First-principles data

Crystal  Space group  Theory  Remark  Result  expt.
triclinic C28H24N2S2  P-1  HSE06  -  theoretical direct gap Eg^dir 2.93 eV; theoretical Eg (with SOC) 2.73 eV  -
orthorhombic Ag2S  Cmcm  r2SCAN  -  theoretical direct gap Eg^dir 1.61 eV  Ag2S (α, acanthite, P21/c): band gap 0.9 eV (300 K, direct)
rhombohedral NiMnI4  R-3m  r²SCAN+U+rVV10  -  theoretical direct gap Eg^dir 1.68 eV; theoretical Eg (with SOC) 1.19 eV  -
cubic K4H3F  Pm-3m  HSE06  -  theoretical direct gap Eg^dir 4.54 eV; theoretical Eg (with SOC) 4.54 eV  -
rhombohedral K7US6  R3  HSE06  -  theoretical direct gap Eg^dir 2.61 eV  -
trigonal CaMg5As4  P-3m1  HSE06  -  theoretical direct gap Eg^dir 1.99 eV; theoretical Eg (with SOC) 1.63 eV  -
triclinic C12H10Cl2N2O2  P-1  HSE06  -  theoretical direct gap Eg^dir 4.38 eV; theoretical Eg (with SOC) 4.38 eV  -
monoclinic MnSO3  P2_1/c  HSE06  -  theoretical direct gap Eg^dir 5.60 eV  -
monoclinic C2H12B2N2  P2_1/c  HSE06  -  theoretical direct gap Eg^dir 7.74 eV; theoretical Eg (with SOC) 7.61 eV  -
TlPr(SO4)2  R-3  r2SCAN  4f levels left out  theoretical direct gap Eg^dir 5.79 eV  -
AmIrH6  R-3m  HSE06  -  theoretical direct gap Eg^dir 1.22 eV  -
trigonal K3NaFe2O8  P-3m1  r²SCAN+U  -  theoretical direct gap Eg^dir 2.07 eV  -
NaMg2AlS4  I-42m  HSE06  -  theoretical direct gap Eg^dir 4.53 eV; theoretical Eg (with SOC) 4.47 eV  -
trigonal CsCm2Br6  P-31m  r²SCAN+rVV10  -  theoretical direct gap Eg^dir 0.30 eV  -
GeSe  Imm2  HSE06  -  theoretical direct gap Eg^dir 1.53 eV; theoretical Eg (with SOC) 0.93 eV  GeSe (Pnma): smallest direct gap 1.15 eV (single crystal, room-temperature absorption), band gap 1.0 eV (single crystal, optical absorption)
SrI2-type CaCl2  -  HSE06  -  theoretical direct gap Eg^dir 7.10 eV; theoretical Eg (with SOC) 7.09 eV  CaCl2 (Pnnm): band gap 10.5 eV (single crystal, XPS and quantum yield)
triclinic V4(P4O13)(PO4)(P2O7)  P-1  HSE06  -  theoretical direct gap Eg^dir 1.51 eV  -
orthorhombic Sr(OH)F  Pmn2_1  HSE06  -  theoretical direct gap Eg^dir 6.45 eV; theoretical Eg (with SOC) 6.45 eV  -
monoclinic TlAlThS4  P2_1/m  HSE06  -  theoretical direct gap Eg^dir 3.40 eV; theoretical Eg (with SOC) 3.05 eV; theoretical SOC-corrected minimum direct gap 3.31 eV  -
monoclinic CsHSO4  P2_1/c  HSE06  -  theoretical direct gap Eg^dir 7.38 eV; theoretical Eg (with SOC) 7.38 eV  -
monoclinic C8H18N4O5  C2  HSE06  -  theoretical direct gap Eg^dir 5.35 eV; theoretical Eg (with SOC) 5.20 eV  -
tetragonal Tl4HgCl6  P4/mnc  r²SCAN+rVV10  -  theoretical direct gap Eg^dir 2.61 eV; theoretical Eg (with SOC) 2.62 eV  -
tetragonal SrAsSe2F  P4/nmm  HSE06  -  theoretical direct gap Eg^dir 0.51 eV; theoretical Eg (with SOC) 0.42 eV  -
KPrTe4  P4/nbm  GW (G0W0 from r²SCAN)  4f levels left out  theoretical direct gap Eg^dir 1.99 eV; quasiparticle residue at the top of the valence band 0.77; renormalisation factor Z at the conduction-band minimum 0.77; theoretical Eg (with SOC) 1.09 eV; theoretical SOC-corrected minimum direct gap 1.92 eV  -
orthorhombic SrY2S4  Cmcm  HSE06  -  theoretical direct gap Eg^dir 2.57 eV; theoretical Eg (with SOC) 2.23 eV  SrY2S4 (orthorhombic, Pnma): band gap 3.1 eV
monoclinic BaSrTiS4  P2_1/m  GW (G0W0 from r²SCAN)  -  theoretical direct gap Eg^dir 3.71 eV; quasiparticle residue at the top of the valence band 0.76; renormalisation factor Z at the conduction-band minimum 0.77; theoretical Eg (with SOC) 3.71 eV; theoretical SOC-corrected minimum direct gap 3.71 eV  -
monoclinic Tl3Nd2ErSe6  C2/m  HSE06  4f levels left out  theoretical direct gap Eg^dir 2.19 eV; theoretical Eg (with SOC) 1.59 eV; theoretical SOC-corrected minimum direct gap 2.04 eV  -
CaCrO4  Cmcm  HSE06  -  theoretical direct gap Eg^dir 4.18 eV; theoretical Eg (with SOC) 4.18 eV  -
tetragonal Cs3RuOF5  I4mm  r2SCAN  -  theoretical direct gap Eg^dir 1.55 eV  -
rhombohedral LiCdTeI  R3m  HSE06  -  theoretical direct gap Eg^dir 2.31 eV; theoretical Eg (with SOC) 2.03 eV; theoretical SOC-corrected minimum direct gap 2.03 eV  -
orthorhombic SrAl2SiO3N2  P2_12_12_1  HSE06  -  theoretical direct gap Eg^dir 5.29 eV; theoretical Eg (with SOC) 5.29 eV  -
orthorhombic Eu3RuO7  Cmcm  HSE06  -  theoretical direct gap Eg^dir 2.38 eV  -